Calculated properties

| compound | symmetry | system | experimental value | method | remark | calculated band-gap energy [eV] |
|---|---|---|---|---|---|---|
| KSbI4 | C2/m | +1.5% biaxial strain in the (100) plane | - | GW (G0W0@HSE06) | doubtful: the k-points may have missed a band edge, or a crossing of bands | 2.83 |
| AgSbS2 (silver antimony sulfide) | I4_1/amd | - | AgSbS2 (miargyrite, monoclinic, Cc): band gap = 1.72 eV (powder, diffuse reflectance spectroscopy) | PBEsol | - | 0.00 |
| WPt7 | Fm-3m | - | - | HSE06 | - | 0.00 |
| Pb4CdTe5 | P-6m2 | - | - | TPSS | - | 0.20 |
| SbS3 | P-1 | - | - | HSE12s | - | 1.36 |
| BaPbTiSe4 | P2_1/m | - | - | HSE06 | - | 2.57 |
| HfZrTiTe6 | Cm | +2% strain applied along the [010] axis | - | v2-sregTM | - | 0.00 |
| IrNiCu3Al5 | Cm | - | - | LAK | - | 0.00 |
| Cs2Ca2PAs | P21/m | - | - | HSE06 | - | 2.32 |
| Ti6C3N | C2 | - | - | PBEsol | - | 0.00 |
| Rb2Sc2Bi2S | I4/mmm | - | - | r2SCAN+rVV10 | - | 0.00 |
| BaCaMg4Bi4 | Cmme | - | - | HSEsol | - | 0.41 |
| SrZnSn | P-6m2 | - | - | HSE06 | - | 0.00 |
| ZnGeO3 (zinc metagermanate) | R-3c | lattice fixed to that of ZnSnO3 | - | HSE06 | - | 1.64 |
| ZnIn4P4Se | R3m | - | - | revTPSS | - | 0.67 |
| tetradymite-type Bi2Te2Se | R-3m | - | band gap = 0.3 eV | PBE0 | - | 1.18 |